First-principles data

## ThNi2P2 (space group P4/nmm), +0.75% biaxial strain in the (100) plane
SevenNet-l3i5 (machine-learned potential) results
V/N: 15.3 Å^3/atom

## defect chalcopyrite CdAl2S4 (space group I-4), -1.2% biaxial strain in the (110) plane
PBE0@PBE results
calculated VBM–CBM gap: 4.62 eV
experiment: CdAl2S4 (I-4): optical gap 3.94 eV (assuming a direct transition, at 85 K, from optical transmittance and reflectance, on a single crystal)

## monoclinic SnMgSiGeN₄ (space group Cm), (001) in-plane biaxial strain of -1%
r²SCAN results
V/N: 12.5 Å^3/atom

## orthorhombic Cs₂PbTe₃ (space group Cmcm)
r²SCAN results
mean density of states in a window of roughly ±0.4 eV centred on E_F: 0.224 states/eV per atom